compound & symmetry & case & functional & volume [Å³/atom] & experiment \\
\hline
lead zinc selenide (Pb$_{3}$ZnSe$_{4}$) & P4/mmm & - & PBEsol & 26.4 & - \\
cesium potassium zirconium fluoride (CsKZrF$_{6}$) & P312 & - & PBEsol & 23.0 & - \\
scandium indium aluminum nitride (Sc$_{2}$InAlN$_{4}$) & Cmmm & - & LDA & 10.6 & - \\
potassium lutetium niobium oxide (K$_{3}$LuNb$_{2}$O$_{8}$) & P-3m1 & - & r2SCAN & 17.1 & - \\
orthorhombic VIr & - & +2.4% uniaxial strain along [010] & PET-OMat-S (machine-learned potential) & 13.9 & unstrained VIr (Cmmm): volume = 13.67 Å³/atom (diffraction) \\
magnesium cadmium zinc sulfide (MgCdZn$_{3}$S$_{5}$) & R3m & - & PBEsol & 20.9 & - \\
sodium lanthanum thallium telluride (NaLa$_{2}$TlTe$_{4}$) & P2/m & - & PBEsol & 35.1 & - \\
thortveitite-type scandium disilicate & - & +1.2% biaxial strain in the (001) plane & MS1 & 11.9 & unstrained Sc2Si2O7 (C2/m): volume = 11.47 Å³/atom (diffraction) \\
Cu2InGaW4O16 & C2 & - & r2SCAN & 11.2 & - \\
Sn5Pb3O12 & P1 & - & r2SCAN+rVV10 & 14.6 & - \\
cadmium metastannate (CdSnO$_{3}$) & P2$_{1}$/m & - & MACE-MPA-0 (machine-learned potential) & 15.6 & - \\
Al$_{2}$Te$_{2}$ClBr & Cm & - & PBEsol+D3(BJ)-ATM & 29.1 & - \\
Ti-Ni-Pd compound TiNiPd$_{2}$ & P4/mmm & at 6 GPa & r2SCAN+rVV10 & 13.2 & - \\
tantalum aluminum germanide (Ta$_{4}$AlGe) & I422 & - & r2SCAN & 16.8 & - \\
antiperovskite La$_{3}$CSn & - & - & LDA & 27.1 & - \\
Ni5SiAs & P4/mmm & - & LDA & 11.2 & - \\
magnesium zinc telluride (MgZn$_{4}$Te$_{5}$) & I-4m2 & - & PBE0-1/3+SOC & 29.7 & - \\
TiRuCoGa & F-43m & at 8 GPa & HSE06 & 12.5 & - \\
Au3Cu2 & Immm & - & HSE12 & 15.4 & - \\
chalcopyrite CuGaTe2 & I-42d & +1% uniaxial strain along [100] & PET-OMat-S (machine-learned potential) & 28.3 & - \\
MgCdSeTe & Cc & - & r2SCAN+D4 & 30.5 & - \\
CsMgAgS2 & Cmme & +3% biaxial strain in the (010) plane & PBEsol & 27.5 & - \\
titanium monofluoride (TiF) & R-3m & at 6 GPa & SCAN+rVV10 & 12.1 & - \\
zinc sulphide (ZnS) & P3m1 & +1% biaxial strain in the (11-20) plane & MACE-MPA-0 (machine-learned potential) & 20.5 & unstrained ZnS (10-layer polytype, P63mc): volume = 19.76 Å³/atom (diffraction) \\
L12 PtPd$_{3}$ & - & -1% biaxial strain in the (001) plane & MS-B86bl & 14.6 & - \\
titanium tantalum gallium carbide (TiTaGaC) & P-3m1 & -1.5% biaxial strain in the (0001) plane & r2SCAN & 13.6 & - \\
sodium beryllium arsenide (Na$_{4}$BeAs$_{2}$) & R-3m & - & SevenNet-l3i5 (machine-learned potential) & 25.9 & - \\
Ca-Ru-Pd-In compound CaRuPdIn & F-43m & - & PET-OMat-S (machine-learned potential) & 18.7 & - \\
AgAlCl3Br & P1 & - & SevenNet-0+D3(BJ) (machine-learned potential) & 27.6 & - \\
Cu-Al compound CuAl & Pm-3m & +2.4% biaxial strain in the (001) plane & HSE06 & 13.3 & unstrained CuAl (C2/m): volume = 14.03 Å³/atom (diffraction) \\
PbMg4SeTe4 & I4/mmm & at 6 GPa & LAK & 25.2 & - \\
Sc-Zr-Al compound ScZr$_{2}$Al & I4/mmm & - & rev-vdW-DF2 & 20.7 & - \\